First-principles data

YGaO3 in R32 was studied in DFT-LDA, where its energy of formation equals -2.98 eV/atom.

Within GGA-PBE, Mg2GeHgO4 in R3m is found to have a density of states within about 0.2 eV of the Fermi level of 0.184 states/eV per atom.

ZnSnO2 in P4mm was studied in r2SCAN meta-GGA, where its mean electron mass equals 0.53 m_e.

HfNi2Si2 in I4/mmm (under biaxial strain of +2.4% in the (001) plane) was studied in PET-OMAD-S (machine-learned potential), where its energy relative to the unstrained cell equals 7.461 meV/atom and its mean in-plane stress, positive in tension equals 3.941 GPa.

Within MACE-MPA-0 (machine-learned potential), HfRuP in P-62m is found to have an energy of formation of -1.09 eV/atom.

Mn6Cu2CO in P4/mmm was studied in r2SCAN meta-GGA, where its computed band gap equals 0.00 eV.

Within PBE0@PBE, Pb2ZrSnO6 in Amm2 is found to have a computed smallest direct gap of 4.321 eV.

YSc3Al3N7 in I4mm was studied in MACE-MPA-0 (machine-learned potential) (remark: without LO-TO splitting), where its top optical phonon equals 786 cm-1.

Ir7Pt in Cmmm was studied in r2SCAN meta-GGA, where its lattice constant a equals 5.461 Å, its lattice constant b equals 7.729 Å, its lattice constant c equals 5.464 Å, its density equals 22.18 g/cm³, its mean distance to the nearest neighbour equals 2.714 Å and its shortest distance from Pt to its first shell of neighbours equals 2.730 Å.

Within GGA-PBEsol, Cd4MnSe5 in R3m (at 2 GPa) (remark: doubtful: the average over energy may be far from the value at the Fermi level itself, and can even change the other way) is found to have a density of states within about 0.2 eV of the Fermi level of 0.011 states/eV per atom.

Nb2RhCoAl4 in R-3m (at 12 GPa) was studied in CHGNet 0.3.0 (machine-learned potential), where its volume equals 13.9 Å³/atom.

Within vdW-DF, ScGe2SbSe5 in P3m1 is found to have a volume of 27.0 Å³/atom.

Within r2SCAN meta-GGA, SnMoS2Se2 in Cm (remark: doubtful: it includes the strain energy of another functional's geometry) is found to have an energy of formation of -0.33 eV/atom.

SrIn2P2 in P63/mmc was studied in GGA-PBEsol, where its computed smallest direct gap equals 0.291 eV.

TiGeO4 in Cmmm (-2% biaxial strain in the (100) plane) was studied in GGA-PBE, where its longest distance from Ti to its first shell of neighbours equals 1.969 Å and its strain normal to the (100) plane equals 0.795 %.

LaAgTi2O6 in P4/mmm was studied in GGA-PBEsol (remark: doubtful: it includes the strain energy of another functional's geometry), where its energy of formation equals -2.81 eV/atom.

Within HSE06@PBE, ordered Hg0.5Zn0.5S in P3m1 ((0001)-plane biaxial strain: -3.6%, cell clamped out of plane) is found to have a computed band gap of 1.54 eV.

ZrN in P63/mmc ((10-10)-plane biaxial strain: +2.25%, cell clamped out of plane) was studied in GGA-PBE, where its lowest optical phonon at the zone centre (negative if imaginary) equals 148.1 cm⁻¹.

Within GGA-PBE, Hf2ZrSiO8 in I-4m2 (remark: doubtful: it includes the strain energy of another functional's geometry) is found to have an energy of formation of -3.17 eV/atom.

ordered Ga0.25Al0.75P0.75As0.25 in Cm was studied in PBEsol+D3(BJ) (remark: doubtful), where its mean electron mass equals 0.33 m_e.

Within GGA-PBE, GaTa in Cmmm (under uniaxial strain of +3% in the [010] direction, other dimensions fixed) is found to have a density of states within about 0.2 eV of the Fermi level of 0.463 states/eV per atom, a mean Fermi velocity of 5.097 10⁵ m/s, an energy relative to the unstrained cell of 10.35 meV/atom and a uniaxial stress, positive in tension of 6.720 GPa.

Mn2InB2 in Cmmm was studied in GGA-PBEsol, where its computed band gap equals 0.00 eV.

Ru2PtAg in P3m1 (+1.5% biaxial strain in the (0001) plane) was studied in PET-MAD-S 1.6 (machine-learned potential), where its energy relative to the unstrained cell equals 9.889 meV/atom and its mean in-plane stress, positive in tension equals 6.931 GPa.

TiS in R-3m (fixed MnS cell) was studied in GGA-PBEsol, where its mean distance to the nearest neighbour equals 2.517 Å and its mean distance from the Ti site to its 6 nearest neighbours equals 2.517 Å.

Mg2CdZn3O6 in Cm (uniaxially strained by -2.25% along [001]) was studied in r²SCAN+D3(BJ), where its computed band gap equals 1.65 eV.

ordered In0.5Ga0.5AlO3 in R3 was studied in PBE0@PBE, where its computed band gap equals 5.33 eV.

Within SevenNet-l3i5 (machine-learned potential), MgScLuO4 in I4mm is found to have an energy of formation of -2.95 eV/atom.

ordered CdS0.25Se0.5Te0.25 in Pmm2 (uniaxially strained by +2% along [010]) was studied in GGA-PBEsol, where its lattice constant a equals 4.346 Å, its lattice constant b equals 4.430 Å, its lattice constant c equals 11.99 Å, its density equals 5.517 g/cm³, its mean distance to the nearest neighbour equals 2.631 Å and its shortest distance from Se to its first shell of neighbours equals 2.641 Å.

Within GGA-PBE, YN in P63/mmc (initial structure: P63/mmc) is found to have a volume of 17.2 Å³/atom. As measured, YN (Fm-3m) has a volume of 14.50 Å³/atom (diffraction).

ordered In0.25Ga0.25Al0.5N in P-6m2 (at 8 GPa) was studied in r²SCAN+D3(BJ)-ATM+SOC, where its mean electron mass equals 0.21 m_e.

Pd was studied in r2SCAN meta-GGA, where its density of states at the Fermi level equals 2.349 states/eV per atom, its mean Fermi velocity equals 2.665 10⁵ m/s, its shear modulus (Hill average) equals 42.70 GPa, its Young's modulus (Hill average) equals 118.9 GPa, its elastic constant C11 equals 214.9 GPa and its elastic constant C12 equals 169.2 GPa. When it is measured, the shear modulus is 43.44 GPa (fcc (A1)), the Young's modulus is 117 GPa (fcc), the C11 is 227 GPa (fcc, 300 K) and the C12 is 177.1 GPa (single crystal, 293 K, ultrasonic).

ordered Ga0.5Al0.5Sb in R3m was studied in GW (G0W0 from PBE), where its computed smallest direct gap equals 0.889 eV.